Calculated properties

1. BaSrFeRuO6 [R-3m], 2:2 superlattice: HSE06 net spin moment 0.8 Bohr magnetons per atom
2. Mo2Ni3Pt3 [R-3m], 1:1 superlattice: PBEsol+SOC (remark: doubtful) net spin moment 0.2 Bohr magnetons per atom
3. NdYGa4Sb2 [P4/mmm], 1:1 superlattice: GGA-PBEsol net spin moment 0.4 Bohr magnetons per atom
4. MnCo3 [P4/mmm]: r²SCAN net spin moment 2.2 Bohr magnetons per atom; vs experiment: Co0.75Mn0.25 (alloy, Fm-3m): saturation moment per atom = 0.5 μB (magnetisation)
5. Gd2Ni2SnGe [P-6m2], 1:1 superlattice: r²SCAN net spin moment 2.4 Bohr magnetons per atom
6. LuScMn2Ru2Si2Ge2 [P2], 2:2 superlattice: HSE06 net spin moment 0.6 Bohr magnetons per atom
7. Mn2CoAl [F-43m]: MS2 net spin moment 2.0 Bohr magnetons per atom; vs experiment: saturation moment per atom = 0.5 μB (inverse Heusler)
8. LaCeAu2Sb2Bi2 [Pmm2], 1 + 1 superlattice: r²SCAN net spin moment 0.1 Bohr magnetons per atom